Simulation summary

1. HfSc3Ta4Ga4 (No. 107), -4.5% uniaxial strain along [100], other dimensions held: SevenNet-0 (machine-learned potential) lowest optical phonon at the zone centre (negative if imaginary) 25.21 cm⁻¹
2. B-type Sc2O3: DFT-PBEsol (remark: without LO-TO splitting) highest zone-center phonon frequency 672 cm⁻¹ [measured: Sc2O3 (Ia-3): highest zone-centre phonon = 669 cm⁻¹ (powder, Raman)]